With HSE06, we obtain for LaAu2ZnAl (I-4m2) a calculated bandgap energy of 0.0 eV.
Calculations on chalcopyrite silver aluminum disulfide (I-42d, tetragonal) with DD-PBE0 yield a calculated bandgap energy of 3.2 eV. When AgAlS2 (I-42d) is measured, the band gap is 3.13 eV (single crystal, room-temperature gap).